First-principles data

GdFeO3-type PaNaO3 was studied in DFT-r2SCAN, where its volume equals 14.5 Å³/atom. hexagonal Mg2B3C3 in P6_3/mcm was studied in DFT-r2SCAN, where its volume equals 8.9 Å³/atom. trigonal FeGaAs2O8 in P3_221 was studied in r2SCAN+U, where its volume equals 14.2 Å³/atom. Within r2SCAN+rVV10, orthorhombic Hf7BiSi7BO32 in Pmm2 is found to have a volume of 10.6 Å³/atom. Within r2SCAN+rVV10, HgZn3Si21P3 in C2/m is found to have a volume of 21.1 Å³/atom. Within DFT-r2SCAN, cubic Ti8C3N4 in P4_332 is found to have a volume of 10.5 Å³/atom. Within DFT-r2SCAN, monoclinic rubidium lead sulfide (Rb2PbS3) in C2/m is found to have a volume of 34.5 Å³/atom. Within r2SCAN+rVV10, orthorhombic diarsenic tritelluride (As2Te3) in Pnn2 is found to have a volume of 30.7 Å³/atom. Experimentally, As2Te3 (C2/m) has a volume of 28.47 Å³/atom (diffraction). monoclinic beryllium nickel selenide (Be15NiSe16) in C2/m was studied in r2SCANh, where its volume equals 16.5 Å³/atom. rhombohedral barium molybdenum oxide (Ba3Mo2O9) in R-3c was studied in r2SCAN+U, where its volume equals 14.8 Å³/atom. Within DFT-r2SCAN, orthorhombic Mg-V-Cu compound MgV10Cu7 in Amm2 is found to have a volume of 12.8 Å³/atom. Within DFT-r2SCAN, Ba3(O2)4 in P21/m is found to have a volume of 17.4 Å³/atom. Within HSE06+D3, LiCuMgGeS4 in I-4 is found to have a volume of 19.1 Å³/atom. monoclinic Fe-Ga-Al compound Fe2Ga5Al in C2/m was studied in r2SCAN+rVV10, where its volume equals 15.3 Å³/atom. tetragonal NiSbO4 in I4_1md was studied in DFT-r2SCAN, where its volume equals 10.5 Å³/atom. ZnMn3Al8O16 in P-4m2 was studied in r2SCAN+U, where its volume equals 9.8 Å³/atom.